Calculated properties

magnesium metagermanate ilmenite, Ti_Ge center, 1 of 8 replaced by HSE -> calculated largest energy gap near the Fermi level 5.564 eV, calculated gap between the highest occupied and lowest unoccupied levels 5.564 eV [measured: undoped MgGeO3 (Pbca): optical gap 5.68 eV (polycrystal, 295 K, diffuse reflectance)]
MgPbSnSe3 (space group P3m1), (11-20) surface, 4.1 Å film by HSEsol (remark: doubtful: it includes the strain energy of another functional's geometry) -> surface energy σ 0.2 J m-2
intermetallic Cu3Au3In2 (space group Pmmm) by r²SCAN -> lattice parameter along the a axis 4.083 Å, b-axis lattice constant 4.060 Å, unit cell dimension c 7.818 Å, ρ 12.96 g/cm³, average nearest-neighbour interatomic distance 2.771 Å, avg. distance from Cu to its 12 NNs 2.826 Å
A15 niobium-germanium, Sc_Nb center, 16.7% Sc-doped by PBEsol+SOC -> electronic density of states near the Fermi level (within about 0.4 eV) 1.118 states/eV per atom
intermetallic HfNi3Zn2 (space group P-3m1) by HSE (remark: doubtful: it includes the strain energy of another functional's geometry) -> enthalpy of formation -0.3 eV per atom
ordered ZnS0.25Se0.5Te0.25 (space group R3m), (11-20) slab, 10.0 Å slab by HSE -> surface energy σ 0.3 J m-2
H2MnP2O7 (space group C2/c), As_P center, 1 of 8 replaced by r²SCAN -> calculated largest energy gap near the Fermi level 3.095 eV, calculated gap between the highest occupied and lowest unoccupied levels 3.095 eV
Mg3RhCu2 (space group P4/mmm), (110) surface, 11.1 Å film by PET-OMAD-S (machine-learned potential) -> surface energy σ 1.2 J m-2
SrB2C2 (space group I4/mcm) by GGA-PBEsol (remark: doubtful: the gap is so narrow that the bands may be inverted) -> electron effective mass 0.79 m₀
ordered Hf0.5Zr0.5Se0.5Te1.5 (space group Cm), As_Te center (site 2 of 3), 1 of 18 replaced by rVV10 -> electronic density of states near the Fermi level (within about 0.4 eV) 0.237 states/eV per atom
Ag5Cu4 (space group P-3m1), neutral Cu vacancy (next to 3 Ag and 9 Cu), 36-atom cell, Cu-rich by GGA-PBEsol -> E_form 1.0 eV
Si8CGe7 (space group Cm), neutral Ge-on-Si antisite (site 3 of 6), 32-atom cell, from the pure elements by PET-OMat-S (machine-learned potential) -> E_form 0.1 eV
ordered In0.75Ga0.25Te0.25S0.75 (space group Pm), In_Ga× center, 32-atom supercell, elemental reference states by MACE-MPA-0 (machine-learned potential) (remark: doubtful: it relaxed to a cell whose proportions differ from the given one's by over 8%) -> E_form 0.0 eV
AuPS2 (space group Pm) by PET-OMat-S+D3(BJ) (machine-learned potential) -> wavenumber of the lowest-lying optical phonon at the Brillouin zone centre (negative if imaginary) 94.97 cm^-1
CoNbGe2 (space group P4/nmm), (100) surface, 5.5 Å film by HSE -> electronic density of states near the Fermi level (within about 0.2 eV) 0.390 states/eV per atom
ordered Cd0.6Zn0.4S0.6Te0.4 (space group Cm), (010) slab, 8.3 Å slab by GGA-PBEsol -> E_vac − E_VBM 5.7 eV
kesterite-type Cu2ZnGeTe4, In_Ge center, 1 of 5 replaced by r2SCAN+D3(BJ)-ATM -> calculated gap between the highest occupied and lowest unoccupied levels 0.000 eV
intermetallic Ru4Pt3 (space group I4/mmm), v_Ru× center (site 2 of 2), 35-atom supercell by GGA-PBEsol -> electronic density of states near the Fermi level (within about 0.4 eV) 0.968 states/eV per atom
intermetallic Zr6TiBi2 (space group P31m), v_Bi× center, 27-atom supercell by SCAN+rVV10 -> electronic density of states near the Fermi level (within about 0.4 eV) 0.839 states/eV per atom
barium zinc oxide Ba4ZnO (space group Cmcm), (001) slab, 10.7 Å slab by r²SCAN -> electronic density of states near the Fermi level (within about 0.2 eV) 0.956 states/eV per atom
ordered InTe0.125S0.25Se0.625 (space group Pm), free-standing 2D crystal, 1L by rVV10 -> cleaving energy 0.3 J m-2
pilsenite (Bi4Te3), Cd_Bi center (3-fold site), 1 of 16 replaced by HSE (remark: doubtful: it includes the strain energy of another functional's geometry) -> energy of substitution 1.1 eV
Ti4Pt4GeSi3 (space group I-42m), neutral Ti-on-Pt antisite, 24-atom cell by r²SCAN -> mean radial displacement of the defect's first coordination shell (positive outward) 0.014 Å, maximum host-atom displacement 0.041 Å
ordered MgPt2Al0.5Ga1.5 (space group Fmm2) by BEEF-vdW -> electronic density of states near the Fermi level (within about 0.4 eV) 0.357 states/eV per atom
RuB2 (space group Pmmn), (100) surface, 7.1 Å film by r2SCAN+rVV10 -> electronic density of states near the Fermi level (within about 0.2 eV) 0.298 states/eV per atom
intermetallic Ti2NbAl3 (space group P-3m1), Ta_Nb center, 1 of 6 replaced by DFT-LDA -> electronic density of states near the Fermi level (within about 0.4 eV) 0.706 states/eV per atom
titanium tantalum aluminum carbide TiTa2AlC2 (space group P63/mmc), Sn_Al center, 1 of 8 replaced by r2SCAN+SOC (remark: doubtful: it includes the strain energy of another functional's geometry) -> energy of substitution 0.8 eV
intermetallic YCu2Ga2 (space group P4/nmm) by DFT-LDA (remark: without LO-TO splitting) -> top zone-centre optical mode 264 cm^-1
zirconium cobalt silicide ZrCoSi (space group P4/nmm) by SG4 -> electronic density of states near the Fermi level (within about 0.4 eV) 0.732 states/eV per atom
intermetallic MgMnPd6 (space group I4mm), (100) slab, 5.8 Å slab by AM05 (remark: doubtful: it includes the strain energy of another functional's geometry) -> surface energy σ 1.8 J m-2
ordered Rb0.5K0.5Br0.5I0.5 (space group P4/mmm), (110) slab, 3.5 Å slab by DFT-LDA (remark: doubtful: it includes the strain energy of another functional's geometry) -> surface energy σ 0.2 J m-2
intermetallic YRhAl5 (space group P4/mmm), v_Rh× center, 56-atom supercell, elemental reference states by MACE-MPA-0 (machine-learned potential) -> E_form 3.4 eV